{"compound": "(010) SnPd surface", "space_group": "Pnma", "system": "4.0 Å thin film", "method": "DFT-LDA", "remark": "doubtful", "density of states N(E) averaged over approximately EF ± 0.2 eV [states/eV per atom]": 0.351}
{"compound": "wurtzite AlN", "system": "neutral H interstitial (H_{i}), periodic cell with 36 atoms", "method": "RPBE", "cell spin magnetic moment [μB]": 1, "largest atomic spin magnetic moment [μB]": 0.483}
{"compound": "alpha-Si3N4", "space_group": "P31c", "method": "HSE06@PBE", "theoretical largest Eg near the Fermi energy [eV]": 6.128, "theoretical energy gap between occupied and unoccupied states [eV]": 6.128, "experiment": "optical gap = 5.6 eV (powder, diffuse reflectance edge)"}
{"compound": "Mg9Te8S", "space_group": "Cm", "system": "middle pair", "method": "r²SCAN", "shortest S–S distance [angstrom]": 6.369}
{"compound": "(110) cubic GaP surface", "system": "5.8 Å thin film", "method": "HSE06@PBE", "EA [eV]": 4.81, "experiment": "electron affinity = 3.45 eV (single crystal, (110) face, cleaved surface, approximate preliminary value, photoemission)"}
{"compound": "face-centered cubic Au", "method": "GGA-PBEsol", "density of states N(E) averaged over approximately EF ± 0.4 eV [states/eV per atom]": 0.323}
{"compound": "(001) TiB surface", "space_group": "Pnma", "system": "6.8 Å thin film", "method": "revPBE", "density of states N(E) averaged over approximately EF ± 0.2 eV [states/eV per atom]": 0.777}
{"compound": "(100) AgCo3 surface", "space_group": "Pmmn", "system": "6.2 Å thin film", "method": "GGA-PBEsol", "magnetization M [Bohr magnetons per atom]": 1.34}
{"compound": "Fe6Mn", "space_group": "C2/m", "method": "GGA-PBEsol", "remark": "doubtful", "density of states N(E) averaged over approximately EF ± 0.2 eV [states/eV per atom]": 1.322, "spin polarization around the Fermi energy [%]": 5.24, "largest atomic spin magnetic moment [μB]": 1.721}
{"compound": "GeSi7C4", "space_group": "P3m1", "system": "neutral Si vacancy (VSi) (site 6 of 7), periodic cell with 36 atoms", "method": "rev-vdW-DF2", "mean outward displacement of first-shell atoms from the defect site [angstrom]": 0.038, "maximum displacement of a host atom from its unrelaxed position [angstrom]": 1.917}
{"compound": "(010) SbPO4 surface", "space_group": "P21/m", "system": "14.6 Å thin film", "method": "GGA-PBEsol", "ionisation energy [eV]": 6.83}
{"compound": "(010) ZnHg2Te3 surface", "space_group": "Imm2", "system": "20.6 Å thin film", "method": "HSEsol", "theoretical band gap Eg [eV]": 0.85}
{"compound": "skutterudite RhSb3", "method": "r²SCAN", "heat of formation [eV per atom]": -0.45, "experiment": "formation enthalpy = -135.2 kJ/mol (powder, high-temperature direct synthesis calorimetry)"}
{"compound": "(100) NiCo2Si6 surface", "space_group": "Immm", "system": "3.8 Å thin film", "method": "GGA-PBE", "E_vac − EF [eV]": 4.71}
{"compound": "Li4NH", "system": "(001) film, about 10 Å thick", "method": "GGA-PBEsol", "theoretical band gap Eg [eV]": 1.03}
{"compound": "(110) Pb3SSeTe surface", "space_group": "I4mm", "system": "9.3 Å thin film", "method": "HSE06@PBE", "theoretical Eg^dir [eV]": 1.124}
{"compound": "Ga4Al2P3Sb3", "space_group": "Cm", "method": "MACE-MPA-0 (machine-learned potential)", "Voigt–Reuss–Hill shear modulus [GPa]": 33.22, "Hill Young's modulus EH [GPa]": 85.52, "maximum phonon frequency at Γ (simulation cell) [cm-1]": 391.2, "Hill-averaged Poisson ratio": 0.287, "estimated Vickers hardness (empirical correlation) [GPa]": 5.016, "polycrystalline longitudinal elastic wave velocity vl [km s⁻¹]": 5.049}
{"compound": "WSSe", "space_group": "P-6m2", "system": "neutral interstitial S (S_{i}), 24-atom cell, chemical potentials of the pure elements", "method": "DFT-LDA", "remark": "doubtful: it includes the strain energy of another functional's geometry", "ΔEf [eV]": 2.16}
{"compound": "WGeSi", "space_group": "I4mm", "method": "GGA-PBE", "C13 [GPa]": 93.90, "C33 [GPa]": 418.0, "C44 [GPa]": 164.7}
{"compound": "GaIn3N4", "space_group": "P3m1", "method": "PET-OMat-S (machine-learned potential)", "volume [Å³/atom]": 15.0}
{"compound": "thenardite (Na2SO4)", "space_group": "Fddd", "method": "HSE06@PBE", "theoretical band gap Eg [eV]": 7.33}
{"compound": "Al4Ga3ScN8", "space_group": "R-3m", "method": "GGA-PBE", "crystallographic density Dx [g/cm^3]": 5.271, "⟨dNN⟩ [angstrom]": 2.074, "unit-cell parameter a [angstrom]": 5.944, "cell parameter along the c axis [angstrom]": 14.64, "average distance from Sc to its 6 nearest neighbors [angstrom]": 2.179, "average distance from Ga to its 6 nearest neighbors [angstrom]": 2.141}
{"compound": "NbTi2CAs2", "space_group": "P3m1", "system": "Bi at the Ti position (BiTi) (6-fold site), 1 out of 8", "method": "GGA-PBEsol", "density of states N(E) averaged over approximately EF ± 0.4 eV [states/eV per atom]": 0.608}
{"compound": "(010) Fe2SbAsS2 surface", "space_group": "P-1", "system": "10.8 Å thin film", "method": "revPBE", "remark": "doubtful", "E_vac − EF [eV]": 4.46}